HfSnO4 (Cmmm), +2% uniaxial strain along [100] by HSE06@PBE => calculated energy gap 3.77 eV
copper zinc oxide CuZnO2 (Ima2) by revPBE => calculated energy gap 0.00 eV
tantalum niobium carbide Ta2NbC3 (Immm) by DFT (LDA) => calculated energy gap 0.00 eV
Mo2W2STe7 (Pm), +1% axial strain in the [100] direction by HSE06@PBE => calculated energy gap 1.02 eV
cubic VSrO3, (111)-layered antiferromagnetic order by HSEsol (remark: doubtful: a missing or small moment may come from starting with too little spin, or none) => calculated energy gap 0.00 eV
SnGeSi2O8 (Cmmm), ε_biax = +1.6% in the (001) plane, all other strains zero by HSE03 => calculated energy gap 3.39 eV
SrCuN (P63/mmc) by HSEsol => calculated energy gap 0.60 eV
GeZr2O6 (C222) by hybrid DFT (HSE06) => calculated energy gap 6.09 eV
ScAl2N3 (P3m1) by PBEsol0 => calculated energy gap 4.83 eV
MgCdZnO3 (Imm2), -1.5% uniaxial strain along [100] by TASK => calculated energy gap 1.94 eV
delafossite silver indium oxide by HSE03 => calculated energy gap 1.39 eV [experiment: band gap 2.05 eV (3-layer polytype, powder, diffuse reflectance)]
rhombohedral barium titanium oxide, +1% (0001) biaxial strain by GLLB-SC => calculated energy gap 4.70 eV [experiment: BaTiO3 (P4mm): band gap 3.3 eV (n-type)]